TaC (tantalum monocarbide) (P63/mmc) by r2SCAN+rVV10, from the optical spectrum => free-carrier plasma energy 4.43 eV; vs experiment: TaC (Fm-3m): plasma energy = 7.9 eV (fit to optical phase data)
CaHfZrN3 (P3m1), wavelength: 555, thickness: 200 by PBEsol, from the optical spectrum => free-carrier plasma energy 3.64 eV
Ti9Sc8ZnN18 (R3m) by r2SCAN, from the optical spectrum => free-carrier plasma energy 4.12 eV
Al3Sr (R-3m) by r2SCAN, from the optical spectrum => free-carrier plasma energy 3.99 eV
Pt3S2 (R-3m), wavelength: 633, thickness: 10 by r2SCAN, from the optical spectrum => free-carrier plasma energy 4.17 eV
TiSCl (Pmmn), wavelength: 633, thickness: 10 by r2SCAN, from the optical spectrum => free-carrier plasma energy 3.65 eV
Sr2VWO6 (P4/mmm) by r2SCAN, from the optical spectrum => free-carrier plasma energy 2.83 eV
Pt3La4 (R-3c) by r2SCAN, from the optical spectrum => free-carrier plasma energy 2.05 eV
Ga2Li (R-3m) by r2SCAN, from the optical spectrum => free-carrier plasma energy 6.06 eV
W3Nb2Ti2Si4N13 (P3m1), wavelength: 555, thickness: 200 by PBEsol, from the optical spectrum => free-carrier plasma energy 3.55 eV
W5B4C3 (P-6m2), wavelength: 633, thickness: 10 by r2SCAN, from the optical spectrum => free-carrier plasma energy 2.46 eV
SrCaNi2H6 (P4/mmm) by r2SCAN, from the optical spectrum => free-carrier plasma energy 4.98 eV
Na2Zn17 (R-3m) by r2SCAN, from the optical spectrum => free-carrier plasma energy 5.24 eV
Pd5MgS (P4/mmm) by r2SCAN, from the optical spectrum => free-carrier plasma energy 3.23 eV
Al4AuPt (P4/mmm) by r2SCAN, from the optical spectrum => free-carrier plasma energy 7.75 eV
TiNaO2 (P63/mmc) by r2SCAN, from the optical spectrum => free-carrier plasma energy 2.39 eV
Li3Zr3Se4S2 (Fddd) by r2SCAN, from the optical spectrum => free-carrier plasma energy 3.63 eV
Sr3LaO4 (P4/mmm) by r2SCAN, from the optical spectrum => free-carrier plasma energy 3.19 eV
PdLi3 (Fm-3m) by r2SCAN, from the optical spectrum => free-carrier plasma energy 5.79 eV
Hf4C3Cl2 (P-3m1) by r2SCAN, from the optical spectrum => free-carrier plasma energy 3.09 eV
BiNd2O2 (I4/mmm) by r2SCAN, from the optical spectrum => free-carrier plasma energy 4.41 eV
Ti3O2NF3 (Cmmm) by r2SCAN, from the optical spectrum => free-carrier plasma energy 3.77 eV
Ti2HfSc5N8 (P2/m) by r2SCAN, from the optical spectrum => free-carrier plasma energy 4.56 eV
W5Ta4La4O27 (P-3c1), wavelength: 633, thickness: 10 by r2SCAN, from the optical spectrum => free-carrier plasma energy 3.50 eV
2H-tantalum(IV) sulfide by r2SCAN, from the optical spectrum => free-carrier plasma energy 3.11 eV; vs experiment: plasma energy = 2.98 eV (single crystal, in the basal plane, in-plane reflectivity)
Bi7Ba6O21 (R-3) by r2SCAN, from the optical spectrum => free-carrier plasma energy 3.21 eV
Ba3Sn2SbO9 (P-3m1) by r2SCAN, from the optical spectrum => free-carrier plasma energy 2.90 eV
TiLuN2 (R-3m) by r2SCAN, from the optical spectrum => free-carrier plasma energy 5.42 eV
Y3CCl3 (I4132) by r2SCAN, from the optical spectrum => free-carrier plasma energy 2.02 eV
CsGe2I6 (Fm-3m) by r2SCAN, from the optical spectrum => free-carrier plasma energy 2.32 eV
YCuAsO (P4/nmm), wavelength: 1064, thickness: 10 by r2SCAN, from the optical spectrum => free-carrier plasma energy 3.59 eV
CdB4N4 (P-6m2) by r2SCAN, from the optical spectrum => free-carrier plasma energy 3.26 eV